ordered GaP0.75As0.25 in R3m | GGA-PBEsol | elastic Debye temperature: 404.7 K
ordered Mg0.5Zn0.5O in I41/amd | r2SCAN meta-GGA | calculated smallest direct gap: 3.883 eV [expt.: Mg0.5Zn0.5O (alloy, P63mc): band gap 4.5 eV (film)]
δ-NTi | r2SCAN meta-GGA | density of states within about 0.2 eV of the Fermi level: 0.409 states/eV per atom | mean Fermi velocity: 7.272 10⁵ m/s | Drude plasma energy (mean over directions): 7.840 eV | resistivity times mean free path, ρλ (mean over directions): 6.065 10⁻¹⁶ Ω m² [expt.: plasma energy 7 eV]
rock-salt NaBr in Fm-3m | GGA-PBEsol | electron effective mass: 0.31 m_e
β-Sn, (001) plane strained biaxially by +2% | GGA-PBE | density of states within about 0.2 eV of the Fermi level: 0.484 states/eV per atom | mean Fermi velocity: 12.64 10⁵ m/s
Al2GaNP2 in I-4m2 | rSCAN | electron effective mass: 0.16 m_e
vacancy-ordered double perovskite Rb2SnCl6 in Fm-3m, at 0.5 GPa | GW (G₀W₀@PBE) | calculated band gap: 4.99 eV [expt.: Rb2SnCl6 (Fm-3m) at ambient pressure: optical gap 4.42 eV (powder, diffuse reflectance)]
CaMg2Sb2 in P-3m1, at 3 gigapascals | DFT-LDA | hole mass (harmonic mean over directions): 0.209 m_e
rock-salt CaO in Fm-3m, -0.8% uniaxial strain along [111] | rigid-ion Morse (force field) | volume: 13.6 Å³/atom [expt.: unstrained CaO (Fm-3m): volume 13.92 Å³/atom (300 K, diffraction)]
zinc-blende GaAs in F-43m, -2.4% uniaxial strain along [110] | GFN1-xTB (tight binding) | volume: 23.8 Å³/atom [expt.: unstrained GaAs (F-43m): volume 22.59 Å³/atom (diffraction)]
CGe in R-3m, ε_[0001] = -1.2%, uniaxial | GLLB-SC | calculated smallest direct gap: 1.988 eV
C4TaTi3 in Pm-3m | GGA-PBEsol | longitudinal speed of sound in a polycrystal: 8.661 km/s | transverse speed of sound in a polycrystal: 5.256 km/s | elastic Debye temperature: 797.2 K
L12 Al3Y | r2SCAN meta-GGA | Poisson's ratio (Hill average): 0.170 | longitudinal speed of sound in a polycrystal: 6.848 km/s | transverse speed of sound in a polycrystal: 4.319 km/s | elastic Debye temperature: 529.2 K
AlB3N4 in P-43m, applied [110]–[001] shear of +1.12% | PW91 | calculated band gap: 3.62 eV
hcp Lu | DFT-LDA | resistivity times mean free path, ρλ (in the basal plane): 13.20 10⁻¹⁶ Ω m² | resistivity times mean free path, ρλ (along c): 5.847 10⁻¹⁶ Ω m²
body-centered cubic W | GGA-PBE | volume: 16.0 Å³/atom [expt.: volume 15.85 Å³/atom (diffraction)]